Computed values

HSE06 gives CuGaSe3Zn in Cm, No. 8 an energy of formation of -0.7 eV/atom.
r²SCAN+U predicts that yttrium iron garnet (Fe5O12Y3) has an energy of formation of -2.6 eV/atom. Measurements on it find a formation enthalpy of -4980 kJ/mol, or -2.58 eV/atom (cubic garnet, powder, 298 K, oxide melt drop solution calorimetry).
r2SCAN predicts that Ag2Ba2Te3 in R-3m, No. 166 has an energy of formation of -1.2 eV/atom.
r2SCAN gives Cu2CdSiSeS3 in Pmn21 an energy of formation of -0.6 eV/atom.
r2SCAN gives Co2Ge3Zr3 in Cmcm, No. 63 an energy of formation of -0.7 eV/atom.
r²SCANh predicts that Sc2Ti2O7 in C2/m has an energy of formation of -3.6 eV/atom.
HSE06 gives Mg2Na3O6Sb in C2/m, No. 12 an energy of formation of -2.1 eV/atom.
r2SCAN gives AlFeSi2 in Cmcm, No. 63 an energy of formation of -0.2 eV/atom.
r²SCAN+rVV10 predicts that GeKSe4Sm in P2_1, No. 4 has an energy of formation of -1.3 eV/atom.
HSE06 predicts that monoclinic AlNbO4 in C2/m, No. 12 has an energy of formation of -3.0 eV/atom.
r2SCAN gives MoO32S8Te7 in P1, No. 1 an energy of formation of -1.1 eV/atom.
r²SCAN+rVV10 gives AlHf4In5 in C2/m, No. 12 (nonmagnetic calculation) an energy of formation of -0.2 eV/atom.